[AM05] LiAgIn2S4 (I-4): mean atomic volume = 24 Å³/atom
[DFT (PBEsol)] Ca3NSb (P63/mmc): mean atomic volume = 23 Å³/atom [measured: Ca3NSb (Pm-3m): volume = 22.87 Å³/atom (diffraction)]